Calculated properties

As measured, Cs2Hg3S4 (Ibam) has a band gap of 2.81 eV (direct). At the HSEsol level, Cs₂Hg₃S₄ (Ibam, no. 72) shows a calculated band-gap energy of 2.78 eV.
As measured, HgSb4S8 (C2/c) has a band gap of 1.6 eV (295 K, p-type). According to PBE0, HgSb4S8 (C2/c) has a calculated band-gap energy of 2.91 eV.
At the optB86b-vdW level, Li2SiO3 (Cmc21) shows a calculated band-gap energy of 5.28 eV.
When RbBiGeS4 (monoclinic) is measured, the band gap is 2.23 eV. At the DD-RSH-CAM with spin-orbit coupling level, RbBiGeS4 (P21/c) (on the r2SCAN+rVV10 structure) shows a calculated band-gap energy of 2.68 eV.
Experiment gives Cr7C3 (hexagonal, P63mc) a band gap of 0 eV (metallic, no gap). At the r2SCAN+D3 level, Cr7C3 (Pnma) shows a calculated band-gap energy of 0.00 eV.
According to r2SCANh, Ca₄PrO(BO₃)₃ (Cm, no. 8) (remark: 4f levels left out) has a calculated band-gap energy of 5.86 eV.
At the r2SCAN+DMFT on the frontier bands at 600 K, paramagnetic level, BaMnO₃ (P6₃mc, no. 186) (on the r2SCAN+U structure) shows a calculated band-gap energy of 3.30 eV.
At the HSE06+D3 level, perovskite KCuF₃ (I4/mcm, no. 140) shows a calculated band-gap energy of 4.47 eV.
In experiments on Ba4Ga4SnSe12 (P-421c), the band gap is 2.16 eV (tetragonal). At the r2SCAN+D4 level, Ba₄Ga₄SnSe₁₂ (P-42₁c, no. 114) shows a calculated band-gap energy of 1.95 eV.
Experimentally, RuSe2 (Pa-3) has a band gap of 0.9 eV. At the PBE0 level, cubic RuSe₂ shows a calculated band-gap energy of 2.18 eV.
At the vdW-DF2 level, tetragonal KHF₂ shows a calculated band-gap energy of 6.73 eV.
Measurements on GaV4S8 (F-43m) find a band gap of 0.2 eV (single crystal, 300 K, extrapolation of the optical conductivity edge). At the mBJ level, GaV4S8 (F-43m) (on the r2SCAN structure) shows a calculated band-gap energy of 0.00 eV.
Measurements on GaP (F-43m) find a band gap of 2.26 eV (zinc blende, indirect). At the MS2 level, zinc-blende GaP shows a calculated band-gap energy of 1.89 eV.
At the LC-ωPBE level, SrHI₃O₉ (P2₁/c, no. 14) (on the r2SCAN structure) shows a calculated band-gap energy of 9.80 eV.
At the r2SCAN+D4 level, Na₂Be₄(B₂O₅)(BO₃)₂ (P1, no. 1) shows a calculated band-gap energy of 5.68 eV.
As measured, CdTe (F-43m) has a band gap of 1.5 eV (zinc blende). At the G0W0 from HSE06 level, zinc-blende CdTe (on the r2SCAN+rVV10 structure) shows a calculated band-gap energy of 1.97 eV.
According to r2SCAN0, Rb5Li6B11O22 (C2) (on the r2SCAN structure) has a calculated band-gap energy of 7.12 eV.
In experiments on Ag5IO6 (R-3c), the band gap is 1.4 eV (optical). At the HSE06 level, Ag₅IO₆ (R-3c, no. 167) (on the r2SCAN structure) shows a calculated band-gap energy of 1.10 eV.
Experiment gives Cs2SnP2Se6 (P21/c) a band gap of 2.06 eV (monoclinic). At the DD-r2SCANH with r2SCAN's spin-orbit coupling level, Cs₂SnP₂Se₆ (P2₁/c, no. 14) (on the r2SCAN+rVV10 structure) shows a calculated band-gap energy of 3.27 eV.
According to PBE0, double perovskite Ba₂ZnWO₆ (on the r2SCAN structure) has a calculated band-gap energy of 5.27 eV.
Experimentally, GeS (Pnma) has a band gap of 1.69 eV (orthorhombic layered, 80 K, optical absorption). At the r2SCANh level, orthorhombic GeS (Pnma, no. 62) shows a calculated band-gap energy of 1.79 eV.
At the r2SCAN0 level, CaGeO3 perovskite (Pnma) shows a calculated band-gap energy of 5.33 eV.
In the lab, NbS2Cl2 (C2/m) shows a band gap of 1.89 eV (single crystal, 298 K, indirect, optical absorption). At the evGW0 level, NbS₂Cl₂ (C2/m, no. 12) (on the r2SCAN+rVV10 structure) shows a calculated band-gap energy of 3.03 eV.
At the r2SCAN-L level, phenacite-type Ge₃N₄ shows a calculated band-gap energy of 2.17 eV.